Simulation summary

Sc5Ni (P63/mmc) by MACE-MPA-0 (machine-learned potential) (remark: without LO-TO splitting) → highest optical phonon frequency at Γ 236 cm-1
Nb$_3$Sb$_2$ (R$\bar{3}$m), P = 2 GPa by r2SCAN → ΔV/V -1.502 %
TbPtP (F$\bar{4}$3m) by HSE06 (remark: doubtful) → computed band-gap energy 0.44 eV
Fe7Co (I4/mmm) by r2SCAN → mean density of states in a window of roughly ±0.2 eV centred on E$_F$ 0.576 states/eV per atom, spin polarization ratio near the Fermi energy -56.43 %, G$_{VRH}$ 74.98 GPa, aggregate Young's modulus Y (VRH) 197.9 GPa, stiffness matrix element C11 304.9 GPa, stiffness matrix element C12 86.19 GPa
SiO$_2$ (I4$_1$/amd), ε_[100] = +1%, uniaxial by DD-RSH-CAM → computed minimum direct band gap 11.81 eV; vs measured: unstrained SiO2 (P42/mnm): optical gap = 8.75 eV (single crystal, 290 K, optical absorption threshold)
HgGa$_4$As$_4$Se (R3m) by r²SCAN-L (remark: doubtful: it includes the strain energy of another functional's geometry) → ΔH$_f$ -0.36 eV per atom
CrMn3S6 (R-3) by N12 → net magnetic moment μ 0.50 μB per atom
YAl$_3$O$_6$ (R$\bar{3}$) by r2SCAN → hole conductivity effective mass (directional harmonic mean) 1.393 m₀, G$_{VRH}$ 111.3 GPa, aggregate Young's modulus Y (VRH) 279.0 GPa, stiffness matrix element C11 425.7 GPa, stiffness matrix element C12 139.9 GPa
CuMnZrS$_4$ (Imma) by HSE06 → largest local magnetic moment (spin contribution) 4.169 μ_B
KNdO$_2$ (R$\bar{3}$m), under biaxial strain of +1.5% in the (10$\bar{1}$0) plane, other dimensions fixed by PBEsol → mean density of states in a window of roughly ±0.2 eV centred on E$_F$ 1.142 states/eV per atom, average Fermi velocity 0.842 10⁵ m/s, spin polarization ratio near the Fermi energy 100 %, largest local magnetic moment (spin contribution) 2.844 μ_B, elastic strain energy 3.628 meV/atom, avg. in-plane stress (+ = tension) 2.468 GPa
LiZrNiIn (P$\bar{4}$3m) by r2SCAN → ΔH$_f$ -0.27 eV per atom
Ni$_3$Co$_3$Ga$_2$ (Pmmm) by PBEsol → volume per atom 11.0 Å³ per atom